crystal & space group & functional & volume [Å³/atom] & measured \\
\hline
fluorite-type Ga$_{2}$Au & - & revTPSS & 18.7 & volume = 18.57 Å³/atom (diffraction) \\
InPS4 & I-4 & MS2 & 25.1 & volume = 23.87 Å³/atom (diffraction) \\
LaAuSb2 & P4/nmm & HSE06+D3 & 24.5 & volume = 25.66 Å³/atom (diffraction) \\
alpha-P$_{4}$S$_{3}$ & - & r2SCAN & 27.1 & volume = 24.29 Å³/atom (diffraction) \\